crystal & symmetry & theory & remark & volume [Å³/atom] & observed \\
\hline
Al1 Ga2 N3 & Imm2 & PET-OMat-S (machine-learned potential) & - & 11.4 & - \\
TaNbSi & P3m1 & PBE & - & 17.7 & - \\
Ag3 Li1 & P6$_3$/mmc & PBEsol & - & 16.0 & - \\
PtTe & R-3m & PBEsol & - & 22.3 & volume 22.65 Å³/atom (diffraction) \\
SnGeSi14 & Amm2 & PET-MAD-S 1.6 (machine-learned potential) & - & 21.1 & - \\
BaCaTiO4 & I4mm & SevenNet-l3i5 (machine-learned potential) & - & 14.4 & - \\
Ag2 Pd1 Sn1 & Pmn2$_1$ & PBEsol & - & 17.2 & - \\
4H-silver & - & PBEsol & - & 16.6 & volume 18.04 Å³/atom (diffraction) \\
molybdenum sulfide selenide (MoSeS) & C2/m & LDA & - & 18.4 & - \\
Mo3 S5 Se1 & Cm & LDA & - & 17.3 & - \\
As4 In6 P1 Sb1 & Cm & SevenNet-0 (machine-learned potential) & - & 30.1 & - \\
Hf1 O8 Sn1 Zn4 & F$\bar{4}$3m & MACE-MPA-0 (machine-learned potential) & - & 12.0 & - \\
TiFe3Co2 & Cmmm & PBE & doubtful & 12.1 & - \\
Al1 In1 Sn2 Sr2 & P6$_3$mc & r2SCAN & - & 30.2 & - \\
Cl2 La1 N2 Nb1 & R3m & PBE+D3(BJ) & - & 18.8 & - \\
Br1 Cl2 Mg6 P3 & R32 & PET-OMAD-S+D3(BJ) (machine-learned potential) & - & 22.1 & - \\
rutile magnesium fluoride & - & r2SCAN & - & 10.7 & volume 10.73 Å³/atom (diffraction) \\
MoW2GeSi5 & Cm & PBE & - & 14.1 & - \\
Cl6 Cs2 Si1 & Fm$\bar{3}$m & r2SCAN & - & 30.1 & - \\
L12 LaSn3 & Pm-3m & PBE & - & 27.9 & volume 27.17 Å³/atom (diffraction) \\
K2Se3 & Cmc21 & PBE & - & 32.0 & volume 30.89 Å³/atom (diffraction) \\
Nb1 Re1 Si4 & C2/m & PET-OMat-S (machine-learned potential) & - & 13.9 & - \\
Na1 Sb1 Te2 & R$\bar{3}$m & PET-OMat-S+D3(BJ) (machine-learned potential) & - & 30.3 & - \\
Ge1 Hf2 O8 Sn1 & Immm & r2SCAN & - & 11.6 & - \\
Cd4 S1 Se1 Te2 & P$\bar{4}$2m & SevenNet-l3i5 (machine-learned potential) & - & 32.0 & - \\
Ca1 Mg2 O8 Sr1 & P$\bar{1}$ & MACE-MPA-0 (machine-learned potential) & - & 12.0 & - \\
bcc vanadium & - & PBEsol & - & 13.1 & volume 13.85 Å³/atom (diffraction) \\
As3 P1 S12 Zr2 & Pm & PBE & - & 28.2 & - \\
Ca2SnGe & Amm2 & PBEsol & - & 26.8 & - \\
Al3 As5 Ga3 P1 & Cm & PBEsol & - & 22.4 & - \\
Hf5 N6 Nb1 & C2/m & SevenNet-0 (machine-learned potential) & - & 11.6 & - \\
platinum disulfide (PtS$_2$) & P$\bar{3}$m1 & PET-OMAD-S+D3(BJ) (machine-learned potential) & - & 16.1 & volume 18.26 Å³/atom (diffraction) \\